Computed values

Cs2AuBr in Fm-3m by r2SCAN => c44 8.55 GPa, Poisson's ratio from the Hill-averaged bulk and shear moduli 0.242, polycrystalline P-wave velocity 2.167 km/s, vt (polycrystal) 1.265 km/s, Debye temperature derived from elastic moduli 121.9 K
orthorhombic MoAs2 (molybdenum diarsenide) in Cmc2_1, #36 by vdW-DF-C09 (remark: doubtful: it includes the strain energy of another functional's geometry) => energy relative to the C2/m phase 49.88 meV per atom
rhombohedral BaPdZn2 in R-3m, #166 by HSE12s+SOC => density of states N(E) averaged over approximately EF ± 0.2 eV 0.564 states/eV per atom, Fermi velocity averaged over the Fermi surface 5.476 10⁵ m/s, polycrystalline shear modulus in the Voigt-Reuss-Hill approximation 14.18 GPa, VRH Young's modulus 38.55 GPa, c11 94.13 GPa, c12 46.74 GPa
cubic Cd4Te3O in P-43m, #215 by vdW-DF-cx (remark: doubtful: it includes the strain energy of another functional's geometry) => formation energy -0.41 eV atom⁻¹
rhombohedral TaO (tantalum(II) oxide) in R-3m, #166, at 16 GPa by PBEsol => density of states N(E) averaged over approximately EF ± 0.2 eV 0.399 states/eV per atom, Fermi velocity averaged over the Fermi surface 8.285 10⁵ m/s
Sn2Zn2SeTe3 in R3m by r2SCAN+rVV10 => formation energy -0.29 eV atom⁻¹
Lu2YAlO6 in R-3, on the lattice of La2YAlO6 by r2SCAN => min. optical phonon freq. at Γ (imag. as negative) 122.9 1/cm
monoclinic AgCNS in Cm, #8 by r2SCAN => volume 22.7 Å3/atom [measured: AgCNS (C2/c): volume = 17.71 Å³/atom (diffraction)]